First-principles data

compound; space group; case; functional; volume [Å³/atom]; measured
In2CaSe4; I-4; -; PBEsol; 27.9; -
SnSiO4; Cmmm; biaxial ε_∥ = -1%, (001) plane; rigid-ion Morse (force field); 10.0; -
IrO2; P42/mnm; -2% biaxial strain in the (110) plane; r²SCAN; 10.5; unstrained IrO2 (P42/mnm): volume 10.68 Å³/atom (diffraction)
bcc Nb; -; under an applied pressure of 4 GPa; PET-OMAD-S (machine-learned potential); 17.1; Nb (Im-3m) at ambient pressure: volume 17.98 Å³/atom (diffraction)
HfTaSi2; Pmmm; -; MACE-MPA-0 (machine-learned potential); 16.6; -
HgCu5SbO6; P-31c; -; PBE; 12.8; -
NiCoSi4; C2/m; biaxial ε_∥ = -2.4%, (001) plane; SevenNet-l3i5 (machine-learned potential); 12.8; -
SrH2; Fm-3m; -; PBEsol; 16.2; SrH2 (Pnma): volume 14.93 Å³/atom (293 K, diffraction)
OsMg2H6; Fm-3m; biaxial ε_∥ = -1.5%, (111) plane; PET-OMat-S (machine-learned potential); 8.1; -
TiTaN2; Pmm2; -; PBE; 10.4; -
Al2ScIn3N6; P31m; -; LDA; 13.1; -
Ta2SSe3; R3m; +1.5% biaxial strain in the (0001) plane; PBE+D3(BJ); 21.1; -
Ca2NBr; R-3m; -; LDA; 19.3; -
YLuGaN3; P3m1; -; LDA; 11.9; -
ZnW6SiS6; P-6; -; PBE; 17.8; -
HfN; P63/mmc; +3.6% uniaxial strain along [0001]; revPBE; 12.2; unstrained HfN (Fm-3m): volume 11.53 Å³/atom (diffraction)
zinc-blende AlP; -; -4.5% [110] uniaxial strain; LDA; 19.5; -
AuCuO4; Amm2; at 4 GPa; vdW-DF-C09; 10.1; -
GaInO3; Cm; -; r²SCAN; 12.1; GaInO3 (P63/mmc): volume 11.42 Å³/atom (diffraction)
PbS; P63/mmc; -; PET-OMat-S (machine-learned potential); 33.0; PbS (Fm-3m): volume 25.86 Å³/atom (120 K, diffraction)
NbTa2N3; Cm; -; LDA; 10.5; -
Ni5Ge3; C2/c; +1% [001] uniaxial strain; PET-OMAD-S (machine-learned potential); 12.0; -
hcp In; P63/mmc; -; MACE-MPA-0 (machine-learned potential); 27.4; In (I4/mmm): volume 26.14 Å³/atom (diffraction)
NbHf2GaO8; I-4; -; PBEsol; 10.6; -